When alpha-PbO2-type SnO2 is calculated with PET-OMat-S (machine-learned potential), the volume is 12.4 Å³ per atom. Measurements on SnO2 (P42/mnm) find a volume of 11.92 Å³/atom (diffraction).
We ran PBEsol on Ge2As2Te5 (P3m1) and found that its density of states within about 0.4 eV of the Fermi level is 0.301 states/eV per atom.
We ran PBE on TiPd (Pm-3m) (on the lattice of HfPd) (remark: doubtful) and found that its net moment is 0.32 μB per atom.
We ran r2SCAN on CdCl2 (R-3m) (uniaxial [11-20] strain of +2%, laterally clamped) and found that its computed smallest direct gap is 3.977 eV. Experimentally, unstrained CdCl2 (R-3m) has a band gap of 6.4 eV (single crystal, near-normal-incidence reflectance).
We ran PBE+D3(BJ) on Ga4Te3Se (P3m1) ([0001] axis strained uniaxially by +3%) and found that its volume is 29.3 Å³ per atom.
We ran PBE on MgGePBi (R3m) ([1-100] axis strained uniaxially by +1.6%) (remark: doubtful: the k-mesh, or the interpolation on it, may be too coarse) and found that its lattice constant c is 27.92 Å and its mean transverse strain is -0.173 %.
When SnSiO4 (Cmmm) (-4.5% biaxial strain in the (100) plane, other dimensions held) is calculated with MACE-MPA-0 (machine-learned potential), the energy relative to the unstrained cell is 80.21 meV/atom and the mean in-plane stress, positive in tension is -31.67 GPa.
We ran PBEsol on TiCu (Pmma) and found that its net moment is 0.00 μB per atom.
When HfZr3O8 (C222) is calculated with PBEsol (remark: without LO-TO splitting), the top optical phonon is 791 cm⁻¹.
We ran LDA (VWN) on BaPbF6 (R-3m) and found that its computed smallest direct gap is 2.898 eV.
We ran MACE-MPA-0 (machine-learned potential) on CoPdMn (I4mm) (remark: not the ground state; doubtful: it relaxed to a cell whose proportions differ from the given one's by over 8%) and found that its energy of formation is 0.02 eV per atom.
We ran PBE+D3 on trigonal Te (P3121) (remark: without LO-TO splitting) and found that its top optical phonon is 128 cm⁻¹. As measured, Te (P3121) has a highest zone-centre phonon of 141.1 cm⁻¹ (hexagonal (trigonal) tellurium, Raman).
When half-Heusler YbNiSb ((001) biaxial strain, ε∥ = +2.4%, ε⊥ = 0) is calculated with PBEsol, the density of states within about 0.2 eV of the Fermi level is 1.015 states/eV per atom, the mean Fermi velocity is 3.067 10⁵ m/s, the energy relative to the unstrained cell is 13.98 meV/atom and the mean in-plane stress, positive in tension is 4.346 GPa.
When GeSi5 (I-4m2) is calculated with HSE06@PBE, the computed band gap is 1.08 eV.
When La3Mn4Ni9B2 (P6/mmm) is calculated with PBE, the largest spin moment on one atom is 3.270 μB.
When SnSi4 (C2) is calculated with PBE, the volume is 23.1 Å³ per atom.
We ran Stillinger-Weber (force field) on CdZn3S2Te2 (Cmm2) (Cmm2 ordered phase) and found that its volume is 25.3 Å³ per atom.
We ran LDA on NaBiSn2O6 (R3) (P = 4 GPa) and found that its hole mass (harmonic mean over directions) is 1.568 m_e.
We ran MEAM (force field) on MnCo2Ni (Pmma) (uniaxial [010] strain of +2%, laterally clamped) and found that its energy relative to the unstrained cell is 3.574 meV/atom and its uniaxial stress, positive in tension is 5.030 GPa.
We ran PET-OMat-S (machine-learned potential) on TiHfNbN3 (P3m1) and found that its elastic constant C44 is 173.7 GPa, its Poisson's ratio (Hill average) is 0.293, its longitudinal speed of sound in a polycrystal is 6.846 km/s, its transverse speed of sound in a polycrystal is 3.705 km/s and its elastic Debye temperature is 556.7 K.
We ran PBE on Cs2LiBiCl6 (Fm-3m) (P = 4 GPa) and found that its volume is 27.2 Å³ per atom.
We ran r2SCAN on 4H-SiC (P63mc (form 1) before relaxation) and found that its energy of formation is -0.36 eV per atom. As measured, SiC (P63mc) has a formation enthalpy of -66.6 kJ/mol (4H).
When RuFeCTe (Pmn2_1) is calculated with PBEsol (remark: not the ground state), the net moment is 0.32 μB per atom.
We ran HSE06 on an ultrathin sheet of In2SSeTe (remark: doubtful: this k-mesh is coarse for a metal) and found that its work function is 5.81 eV.